## ScTlSSe in P-6m2
HSE06 hybrid DFT results
calculated electronic band gap: 1.28 eV

## Na<sub>2</sub>CuAg<sub>3</sub>Cl<sub>6</sub> in C2
ωB97X results
calculated electronic band gap: 7.42 eV

## MgHgSe2 in I-42d
DFT-LDA results
calculated electronic band gap: 0.62 eV

## LiTiRhGe in F-43m, lattice parameters set to LiHfRhGe values
HSE06 hybrid DFT results
calculated electronic band gap: 1.75 eV

## Ti<sub>2</sub>PtAl<sub>3</sub> in Cmmm
HSE06 hybrid DFT results
calculated electronic band gap: 0.00 eV

## Al<sub>3</sub>B<sub>4</sub>N<sub>7</sub> in R3m, at 5 GPa
sX-LDA results
calculated electronic band gap: 4.07 eV

## YIn2ScO6 in P1, on the lattice of La2YScO6
HSE06 hybrid DFT results
calculated electronic band gap: 3.06 eV

## ordered In<sub>0.5</sub>Ga<sub>0.25</sub>Al<sub>0.25</sub>P in P3m1, at 2 GPa
r2SCAN meta-GGA results
calculated electronic band gap: 1.20 eV
experiment: In0.5Ga0.25Al0.25P (alloy, F-43m) at ambient pressure: band gap = 2.25 eV (disordered alloy, at direct-indirect crossover composition)

## Zn<sub>2</sub>Sc<sub>3</sub>InO<sub>8</sub> in R-3m, lattice parameters set to Zn<sub>2</sub>Al<sub>3</sub>InO<sub>8</sub> values
GGA-PBEsol results
calculated electronic band gap: 3.16 eV

## HfOTe in P4/nmm
GLLB-SC results
calculated electronic band gap: 1.71 eV

## TiTa2Sb in Ama2
r2SCAN meta-GGA results
calculated electronic band gap: 0.00 eV

## ordered Hf<sub>1.5</sub>Zr<sub>0.5</sub>N<sub>2</sub>Se in Cm
DD-RSH-CAM results
calculated electronic band gap: 1.43 eV

## ordered Zr<sub>0.75</sub>Ti<sub>0.25</sub>O<sub>2</sub> in P-43m
DD-r2SCANH results
calculated electronic band gap: 5.68 eV

## 1T-TiTe2 in P-3m1, +4.5% shear strain between [1-100] and [0001]
r2SCAN+rVV10+SOC results
calculated electronic band gap: 0.00 eV
experiment: unstrained TiTe2 (P-3m1): band gap = 0 eV (metallic, no gap)

## ordered PbSe<sub>0.75</sub>S<sub>1.25</sub> in Cm
r2SCAN meta-GGA results
calculated electronic band gap: 0.00 eV

## RuAl<sub>2</sub> in Fddd
HSE06 hybrid DFT results
calculated electronic band gap: 0.59 eV
experiment: band gap = 0.3 eV (polycrystal, 95% dense, Arrhenius fit of resistivity above 500 K)

## Y<sub>2</sub>RuPtZn in Imm2
HSEsol results
calculated electronic band gap: 0.00 eV

## Cd<sub>2</sub>HgSe<sub>3</sub> in Cm
r2SCAN meta-GGA results
calculated electronic band gap: 0.30 eV

## RuGa<sub>3</sub> in P4<sub>2</sub>/mnm
rev-vdW-DF2 results
calculated electronic band gap: 0.35 eV

## LaScO<sub>3</sub> in R3c
HSE06 hybrid DFT results
calculated electronic band gap: 5.88 eV
experiment: LaScO3 (Pnma): band gap = 6.0 eV (onset of optical conductivity)

## Sr<sub>2</sub>AlVO<sub>6</sub> in Fm-3m, lattice parameters set to Sr<sub>2</sub>AlTaO<sub>6</sub> values
HSEsol results
calculated electronic band gap: 2.44 eV

## SrZnSn in P6<sub>3</sub>/mmc
r2SCAN+SOC results
calculated electronic band gap: 0.00 eV

## Cs<sub>2</sub>MoF<sub>5</sub> in P4/mmm
evGW0@r2SCAN results
remark: not the ground state
calculated electronic band gap: 5.00 eV

## VNiC in P-62m, lattice parameters set to TiNiC values
LDA+SOC results
calculated electronic band gap: 0.00 eV